crystal  space group  case  theory  remark  computed band gap [eV]  experimental value
LiBaOH  P4/nmm, no. 129  -  DD-RSH-CAM  -  4.26  -
NiO  R-3m  -3% uniaxial strain along [1-100]  HSE  doubtful: the k-points may have missed a band edge, or a crossing of bands  4.57  unstrained NiO (R-3m): band gap 4.0 eV (powder, O K-edge x-ray emission and absorption)
ordered Sc0.2In0.4Ga0.4N  Imm2, no. 44  -  BEEF-vdW  -  0.69  -
VF5  P4/n  at 6 GPa  HSE06+D3  -  5.24  -
ordered Sn0.5Ge0.5Se0.5Te0.5  P2_1/m, no. 11  -  HSE  -  0.78  -
NbN  Cm, no. 8  fixed WN cell  HSE  -  0.00  unstrained NbN (Fm-3m): band gap 0 eV (a metal, no gap)
ordered Mg0.5Cd0.5Se0.5Te0.5  R3m, no. 160  at 4 GPa  SCAN  -  1.55  -
ordered In0.25Ga0.75P0.5As0.5  R3m, no. 160  -  LDA  doubtful: the gap is so narrow that the bands may be crossed or inverted  0.12  -
NaBeAs  P4/nmm  -  HSE  -  2.00  -
Cu2ZnI4  I-42m  -1% uniaxial strain along [100]  GGA-PBEsol  -  1.64  Cu2ZnI4 (I-42m): band gap 3.1 eV (film, optical absorption)
AgAlS2  R-3m, no. 166  -1.2% [1-100] uniaxial strain  r2SCAN50  -  5.05  unstrained AgAlS2 (chalcopyrite, I-42d): band gap 3.13 eV
NbRu2Zn  Fm-3m  at 10 GPa  HSE  -  0.00  -
Ag2POF5  Imm2, no. 44  fixed Ag2AsOF5 cell  r²SCAN  doubtful: two programs disagree under PBEsol  2.38  -
ZrNi2P2  I4/mmm, no. 139  (100) in-plane biaxial strain of +1%  HSE  -  0.00  -
ordered ScSi0.5Ge0.5Te3  R3, no. 146  -  HSE06+D3(BJ)  -  0.99  -
MnNi7  Fm-3m  -0.75% biaxial strain in the (001) plane  HSE  -  0.00  -